Calculated properties

The (01-12) surface of Cs8Rb9O4 [P-3] was studied in r2SCAN+rVV10, where its specific surface energy equals 0.1 J/m².

Y2S3 [Pnma] was studied in HSE06+D3, where its mean atomic volume equals 21 Å³ per atom. Experiment gives Y2S3 (P21/m) a volume of 23.57 Å³/atom (293 K, diffraction).

Ca8FeGe [P4/nmm] was studied in r²SCAN, where its magnetic moment per atom equals 0.0 Bohr magnetons per atom.

The (104) surface plane of MgZnSb4 [P41] was studied in r²SCAN (remark: may be polar), where its specific surface energy equals 0.5 J/m².

Zn2Ti3O8 [C2/m] was studied in r2SCANh, where its ε_s equals 55.

GaGe2Si2As [P3m1] was studied in r²SCAN, where its ρ equals 4.40 g/cc, its energy relative to competing phases equals 30 meV per atom and its cohesive energy per atom equals 3.92 eV per atom.

Within r²SCAN, the (11-21) surface plane of Bi3O3S [P-31m] (remark: perhaps lowered by a distortion) is found to have a specific surface energy of 0.2 J/m².

Within r2SCAN+rVV10, Zn2TeSe [R3m] is found to have a G of 27 GPa and a Young's modulus of 70 GPa.

Within r²SCAN, Bi3Rh3O11 [P-1] (remark: the magnetic order is undecided) is found to have a largest atomic magnetic moment of 0.43 μB, a magnetization of 0.11 T and a spin polarization ratio at the Fermi energy (absolute value) of 38 %.

4H-SnS2 was studied in r2SCAN+rVV10, where its ΔE_f equals -0.5 eV per atom. Experiment gives SnS2 (P-3m1) a formation enthalpy of -154 kJ/mol (298 K).

Within HSE06, LiCa3Mg5P5S [P3m1] is found to have a calculated minimum direct energy gap of 1.91 eV, a ρ of 2.29 g/cc and an energy relative to competing phases of 14 meV per atom.

Within r²SCAN, GaP3N6 [P1] is found to have an average sound velocity v_m of 5.93 km s⁻¹, a fastest elastic wave speed in any crystal direction of 10.19 km s⁻¹, a minimum acoustic velocity v_min over all propagation directions of 4.27 km s⁻¹, a polycrystalline specific acoustic impedance ρv_L of 32.8 MRayl and a Cahill minimum thermal conductivity κ_min at room temperature of 1.54 W/(m K).

ZrGe2O6 [P-31m] (temperature: 300) was studied in Boltzmann equation in r2SCAN, where its average lattice thermal conductivity at room temperature (r2SCAN) equals 17.1 W/(m K), its r2SCAN BTE phonon thermal conductivity κ_ph in the direction of poorest heat conduction at room temperature equals 15.90 W/(m K), its ratio of maximum to minimum directional lattice thermal conductivity at room temperature from the Boltzmann transport equation with the r2SCAN functional equals 1.12, its mean relative phonon linewidth at room temperature (BTE, r2SCAN) equals 1.20 % and its proportion of κ_L due to wave-like phonon tunnelling at room temperature (Boltzmann equation, r2SCAN) equals 3.00 %.

Within r2SCANh, CuAlAs2 [P-421m] (remark: without LO-TO splitting) is found to have an ω_max(Γ) of 343 cm-1.

Within r²SCAN, BaLaSiN3 [Cmce] is found to have a magnetic moment per atom of 0.0 Bohr magnetons per atom.

Within r²SCAN, TmHS [P-6m2] (temperature: 300) is found to have a κ_L along the highest-κ direction at room temperature (r2SCAN, BTE) of 25.32 W/(m K), an isotopically pure average lattice thermal conductivity at room temperature (r2SCAN, BTE) of 24.53 W/(m K), a four-phonon contribution to the total scattering rate of heat-carrying phonons at room temperature (BTE, r2SCAN) of 4.7 %, a phonon MFP at 50% of cumulative κ_L at room temperature from the Boltzmann transport equation with r2SCAN of 106.4 nm, an a-axis lattice thermal conductivity at room temperature (r2SCAN, phonon BTE) of 25.32 W/(m K) and a b-axis lattice thermal conductivity at room temperature from the Boltzmann transport equation with r2SCAN of 25.32 W/(m K).

Within r²SCAN, BaZn2Ga2N4 [P42/m] is found to have a ρ of 6.53 g/cc, an energy relative to competing phases of 47 meV per atom and a cohesive energy per atom of 3.80 eV per atom.

Within r²SCAN, the (0001) surface plane of HfVN3 [P63/mmc] is found to have a specific surface energy of 1.2 J/m².

Within Boltzmann equation in PET-MAD, on a structure that the potential relaxed and DFT didn't, Bi4CuSnIr7Te3Se8 [R3] (temperature: 300) is found to have a wave-like tunneling fraction of κ_L at room temperature from the Boltzmann transport equation with a machine learning potential of 6.00 %, a τ_4ph⁻¹/τ_tot⁻¹ for heat-carrying phonons at room temperature (machine-learned potential, Boltzmann equation) of 14.5 %, a phonon mean free path at 50% cumulative lattice thermal conductivity at room temperature (BTE, machine-learning potential) of 69.7 nm, a κ_L along a at room temperature (MLIP, BTE) of 2.55 W/(m K), a bb component of the lattice thermal conductivity tensor at room temperature (BTE with MLIP force constants) of 2.55 W/(m K) and a κ_L along c at room temperature (MLIP-BTE) of 3.04 W/(m K).

The (02-21) surface plane of Ru3IrSb9Te3 [R3] was studied in r²SCAN (remark: may be polar), where its specific surface energy equals 0.9 J/m².

Sr16Ni13H48 [Fm-3m] was studied in PBEsol, where its magnetic moment per atom equals 0.0 Bohr magnetons per atom.

Hg3VO4 [P-3] was studied in r2SCAN+U, where its ρ equals 4.12 g/cc and its energy relative to competing phases equals 30 meV per atom.

K2Na2CaP14 [R-3] was studied in HSE06, where its mean atomic volume equals 29 Å³ per atom.

Within r²SCAN, In3GaS4 [Pm] is found to have a pressure coefficient of the mean refractive index of 101.76 10⁻³ per GPa, a maximum stress-optic constant C of 44.1 per TPa, a largest longitudinal-mode acousto-optic figure of merit of 427.59 10⁻¹⁵ s³/kg and a maximum Brillouin figure of merit n⁷p²/(ρv) of 5211.2 10⁻⁹ m² s/kg.

In8Pb2Bi [C2/m] was studied in r²SCAN, where its magnetic moment per atom equals 0.0 Bohr magnetons per atom.

Within HSE06, SiS2 [P-4m2] is found to have a calculated energy gap of 2.6 eV.

Ra4ZrTi2SnO12 [R3m] was studied in G0W0@r2SCAN, with spin-orbit coupling where it matters, averaged at 300 K, over all directions, where its average hole effective mass (G0W0) equals 1.14 m_e.

Within r²SCAN, Zr3TiTa16N24 [C2/m] is found to have a ρ of 11.93 g/cc, an energy relative to competing phases of 110 meV per atom, a cohesive energy per atom of 7.36 eV per atom and a density of states at the Fermi energy of 0.12 per eV per atom.

Within r²SCAN, ErHgTl [P63mc] is found to have a lowest principal value of ρ_e-ph at room temperature from the r2SCAN functional of 33.17 uOhm cm, a ρ_max/ρ_min over crystal directions in r2SCAN of 3.24, a r2SCAN electron-phonon resistivity at 77 K in the Ziman approximation of 9.92 uOhm cm, a temperature coefficient of resistivity (TCR) due to electron-phonon scattering at room temperature, calculated with r2SCAN of 0.339 % per K, a Drude relaxation time at room temperature of 23.3 fs and a r2SCAN plasma frequency of 2.21 eV.

Within r2SCAN+rVV10, Lu2IrIn [Fm-3m] is found to have a G of 38 GPa and a Young's modulus of 103 GPa.

L12 Fe3Al was studied in r²SCAN, where its mean atomic volume equals 12 Å³ per atom.

Within r²SCAN, YRuSi3 [I4mm] is found to have a ΔE_f of -0.7 eV per atom.